{"formula": "orthorhombic Pt2PdSi", "sg": "Fmmm", "xc": "MACE-MPA-0 (machine-learned potential)", "volume [Å³ per atom]": 14.8}
{"formula": "orthorhombic CdGePBi", "sg": "I2_12_12_1", "xc": "LDA", "volume [Å³ per atom]": 26.6}
{"formula": "tetragonal BaLiMg2", "sg": "P4/mmm", "xc": "MS0", "volume [Å³ per atom]": 32.8}
{"formula": "RuGa2", "sg": "Fddd", "xc": "HSE06", "volume [Å³ per atom]": 13.9}
{"formula": "cubic SrAg5", "sg": "F-43m", "case": "at 1 GPa", "observed": "SrAg5 (P6/mmm) at ambient pressure: volume 21.29 Å³/atom (diffraction)", "xc": "OFR2", "volume [Å³ per atom]": 20.0}
{"formula": "hexagonal KAuCl2", "sg": "P6_3/mmc", "xc": "AM05", "volume [Å³ per atom]": 39.9}
{"formula": "CsRbSn2O3", "sg": "R-3m", "case": "-2.4% biaxial strain in the (10-10) plane", "xc": "HSE06", "volume [Å³ per atom]": 24.5}
{"formula": "tetragonal RuAl2", "sg": "I4/mmm", "xc": "HSE06", "volume [Å³ per atom]": 13.6}